- S1 Te1 Y2 (space group P63/mmc): r2SCAN elastic constant C33 137.9 GPa, elastic constant C44 67.54 GPa, Poisson's ratio (Hill average) 0.259, longitudinal speed of sound in a polycrystal 5.013 km/s, transverse speed of sound in a polycrystal 2.859 km/s, elastic Debye temperature 323.9 K
- C18H16S2 (space group P21/c), at a pressure of 1.5 GPa: rVV10 volume 9.0 Å³ per atom [measured: C18H16S2 (P21/c) at ambient pressure: volume 10.58 Å³/atom (300 K, diffraction)]
- arsenopyrite-type rhodium diantimonide, uniaxial strain ∥ [100]: +2.4%, transverse dimensions constant: r2SCAN energy relative to the unstrained cell 7.477 meV/atom, uniaxial stress, positive in tension 4.499 GPa
- La1 Nb1 O6 Pb2 (space group C2/m): HSE06 density 7.922 g/cm³, mean distance to the nearest neighbour 2.113 Å, lattice constant a 10.01 Å, lattice constant b 5.879 Å, lattice constant c 6.310 Å, β of the conventional cell 123.1 °
- S1 Se5 Sn2 V1 (space group Cm): PBEsol+DMFT largest lasting moment of a d shell in the paramagnet 1.189 μB, largest instantaneous moment of a d shell 2.022 μB, mass enhancement of the quasiparticles 2.055
- Mo1 N1 O2 Sr1 (space group P4/mmm): PET-OMAD-S (machine-learned potential) lowest optical phonon at the zone centre (negative if imaginary) 127.9 cm⁻¹
- alpha-tungsten monoboride, +1.5% strain applied along the [100] axis: r2SCAN+rVV10 density of states within about 0.2 eV of the Fermi level 0.279 states/eV per atom, energy relative to the unstrained cell 3.063 meV/atom, uniaxial stress, positive in tension 6.562 GPa
- KNiGaF6 (space group P312), spins parallel: PBEsol net moment 0.22 μB per atom
- Zr4Pt7Ge6 (space group Im-3m): PET-OMat-S (machine-learned potential) longitudinal speed of sound in a polycrystal 3.873 km/s, transverse speed of sound in a polycrystal 1.402 km/s, elastic Debye temperature 183.4 K
- Ag1 Al2 Au1 O4 (space group P-6m2): SevenNet-l3i5 (machine-learned potential) energy of formation -1.93 eV per atom
- Co6 Ge3 Si1 (space group Cm): PET-OMAD-S (machine-learned potential) volume 12.1 Å³ per atom
- Al3 Fe2 Sn1 (space group Fd-3m): HISS volume 14.2 Å³ per atom
- Co1 Zn8 (space group P-62m): PET-OMat-S (machine-learned potential) volume 14.4 Å³ per atom
- Bi2 In3 P1 (space group P4/mmm): MS-PBEl energy of formation 0.16 eV per atom
- Ag4 Au1 Co1 Sn6 (space group P-3m1): HSE06 density of states within about 0.4 eV of the Fermi level 0.340 states/eV per atom
- Hf2NbTl (space group Cmcm): PBEsol elastic Debye temperature 228.9 K